First-principles data

Formula & Symmetry & System & Functional & Remark & Result & measured \\
\hline
Cs4CdZnGe2 & C2/m, no. 12 & - & r²SCAN & - & computed band gap 0.59 eV & - \\
CaCu2GeS4 & I-42m, no. 121 & - & HSE & - & unit-cell edge length a 5.911 Å; length of lattice vector c 9.531 Å; D_calc 3.670 g/cm3; average nearest-neighbor distance ⟨d_NN⟩ 2.319 Å & - \\
Fe2Pt3Pd7 & C2/m, no. 12 & +3.6% shear strain between [010] and [100] & r²SCAN & - & N(E) within ~0.4 eV of E_F 0.829 states/eV per atom; spin polarization near E_F -29.42 %; largest local spin magnetic moment μ_spin 3.483 μ_B & - \\
ZrMoCN & R3m, no. 160 & at 6 GPa & GGA-PBEsol & - & N(E) within ~0.2 eV of E_F 0.354 states/eV per atom; mean Fermi velocity ⟨v_F⟩ 5.222 10⁵ m/s & - \\
Fe5Pt2PdNi2 & P4/mmm & - & GGA-PBEsol & - & N(E) within ~0.2 eV of E_F 0.717 states/eV per atom; spin polarization near E_F -48.91 %; largest local spin magnetic moment μ_spin 2.765 μ_B & - \\
Ti4MoIr3 & I4/mmm, no. 139 & - & r²SCAN & - & formation enthalpy -0.87 eV per atom & - \\
C7H3F2P & P21/m, no. 11 & - & rVV10 & - & B_0 10 GPa & - \\
C8H16N2O8S2 & P-1, no. 2 & at 6 GPa & r2SCAN+D3(BJ) & - & unit-cell edge length a 5.058 Å; b 5.954 Å; length of lattice vector c 9.569 Å; D_calc 2.034 g/cm3; average nearest-neighbor distance ⟨d_NN⟩ 1.139 Å; minimum first-shell coordination distance d_min of N 1.023 Å & C8H16N2O8S2 (P-1): a = 5.254, b = 6.59, c = 10.342 Å (single crystal, 125 K, single-crystal X-ray diffraction, on the paper's own axes) \\
LiNbCoAl & F-43m & -1.6% uniaxial strain along [110] & PET-OMat-S (machine-learned potential) & - & volume 13.2 Å³/atom & - \\
SrAuP & P63/mmc & - & r²SCAN & - & elastic modulus C44 33.57 GPa; Hill-averaged Poisson ratio 0.249; longitudinal wave velocity of the polycrystalline aggregate 4.127 km/s; shear sound speed (polycrystalline) 2.386 km/s; Debye temperature derived from elastic moduli 276.6 K & - \\
CO2 & P42/mnm & - & r2SCAN-L & - & computed band gap 6.80 eV & - \\
Cu4Al3 & Immm, no. 71 & - & GGA-PBEsol & - & volume 12.8 Å³/atom & - \\
Hf2RuPt & Pmmm, no. 47 & - & GGA-PBEsol & doubtful: it relaxed to a cell whose proportions differ from the given one's by over 8% & formation enthalpy -0.82 eV per atom & - \\
Hf3PtS2Se6 & P2/m & -0.5% uniaxial strain along [010] & PET-OMat-S+D3(BJ) (machine-learned potential) & - & total energy per atom referenced to zero strain 0.229 meV/atom; uniaxial stress (tension positive) -0.623 GPa & - \\
BaNiPdP4 & I-4m2, no. 119 & -1.5% uniaxial strain along [100], other dimensions held & rev-vdW-DF2 & - & N(E) within ~0.2 eV of E_F 0.359 states/eV per atom & - \\
Zr3AlO & Cmcm, no. 63 & +1% biaxial strain in the (001) plane & HSE & - & volume 17.3 Å³/atom & - \\